Calculated properties

At the DFT-r2SCAN level, a Sb dopant on a Si site (site 3 of 3) in Ge<sub>5</sub>Si<sub>3</sub> [P3m1] (doped with 8.33% antimony) shows an a-axis lattice constant of 3.978 angstrom, a c lattice constant of 12.92 angstrom, an avg. dopant–NN distance (4 neighbors) of 2.625 angstrom and a change in cell volume per atom of 2.362 %.
According to DFT-PBE, ZrHfH<sub>4</sub> [C2/m] has an a-axis lattice constant of 5.583 angstrom, a b of 3.513 angstrom, a c lattice constant of 5.598 angstrom, a density of 8.472 g/cm^3, an avg. NN distance r<sub>NN</sub> of 2.052 angstrom and an angle between the a and c axes of the conventional cell of 102.2 deg.
According to rev-vdW-DF2, Cl substituting for S (site 2 of 4) in GeSb2S4 [R3m] (25% Cl) has an a-axis lattice constant of 3.705 angstrom, a c lattice constant of 41.97 angstrom, an avg. dopant–NN distance (3 neighbors) of 2.847 angstrom and a change in cell volume per atom of 2.372 %.
According to DFT-PBE, an Au dopant on a Zn site (site 1 of 2) in 4H-ZnS (1/16 substitution) has an a-axis lattice constant of 3.849 angstrom, a c lattice constant of 12.69 angstrom, an avg. dopant–NN distance (4 neighbors) of 2.474 angstrom and a change in cell volume per atom of 0.889 %.
At the DFT-PBE level, V<sub>2</sub>CN [P4/mmm] shows an a-axis lattice constant of 2.925 angstrom, a c lattice constant of 4.140 angstrom, a density of 5.996 g/cm^3, an avg. NN distance r<sub>NN</sub> of 2.068 angstrom and a shortest interatomic distance d<sub>min</sub> of 2.068 angstrom.
At the DFT-PBE level, Ru<sub>2</sub>Mg<sub>3</sub> [P4<sub>1</sub>32] shows an a-axis lattice constant of 6.951 angstrom, a density of 5.440 g/cm^3, an avg. NN distance r<sub>NN</sub> of 2.712 angstrom and a shortest interatomic distance d<sub>min</sub> of 2.553 angstrom. When it is measured, a = 6.935 Å (293 K, diffraction).
According to PBE+D3(BJ), V2WMoS8 [Pmm2] has an a-axis lattice constant of 3.146 angstrom, a b of 11.79 angstrom and a c lattice constant of 5.461 angstrom.
At the DFT-PBE level, NiPd<sub>2</sub>RuGe<sub>2</sub> [P-4m2] shows an a-axis lattice constant of 3.695 angstrom and a c lattice constant of 6.489 angstrom.
At the DFT-PBEsol level, CdCaGeP<sub>2</sub> [P6<sub>3</sub>mc] shows an a-axis lattice constant of 3.957 angstrom, a c lattice constant of 16.71 angstrom, a density of 4.208 g/cm^3, an avg. NN distance r<sub>NN</sub> of 2.570 angstrom and a shortest interatomic distance d<sub>min</sub> of 2.509 angstrom.
At the DFT-PBE level, TiHfSi<sub>2</sub> [Pmc2<sub>1</sub>] shows an a-axis lattice constant of 3.719 angstrom, a b of 5.143 angstrom, a c lattice constant of 6.749 angstrom, a density of 7.270 g/cm^3, an avg. NN distance r<sub>NN</sub> of 2.538 angstrom and a shortest interatomic distance d<sub>min</sub> of 2.432 angstrom.
At the DFT-r2SCAN level, WMoN [I-4m2] shows an a-axis lattice constant of 4.278 angstrom and a c lattice constant of 7.903 angstrom.
According to DFT-PBEsol, an As dopant on a C site in 3C-SiC [F-43m] (1/27 substitution) has an a-axis lattice constant of 4.397 angstrom, an avg. dopant–NN distance (4 neighbors) of 2.199 angstrom and a change in cell volume per atom of 2.628 %.
According to DFT-r2SCAN, HfO<sub>2</sub> [C2/m] has an a-axis lattice constant of 13.07 angstrom, a b of 3.950 angstrom, a c lattice constant of 6.961 angstrom, a density of 8.138 g/cm^3, an avg. NN distance r<sub>NN</sub> of 1.984 angstrom and an angle between the a and c axes of the conventional cell of 107.1 deg. When HfO2 (phase not stated) is measured, the density is 10.108 g/cm³ (X-ray diffraction).
At the DFT-PBEsol level, GaAlN2 [P3m1] (under +1.6% of biaxial strain in the (0001) plane) shows an a-axis lattice constant of 3.197 angstrom and a c lattice constant of 10.10 angstrom.
According to DFT-PBE, rhombohedral GaLaO<sub>3</sub> has an a-axis lattice constant of 5.597 angstrom and a c lattice constant of 13.46 angstrom. Experiment gives it a = 5.543, c = 13.433 Å (diffraction).
According to DFT-PBE, α-Si<sub>3</sub>N<sub>4</sub> has an a-axis lattice constant of 7.814 angstrom and a c lattice constant of 5.664 angstrom. Measurements on it find a = 7.758, c = 5.623 Å (α, single crystal).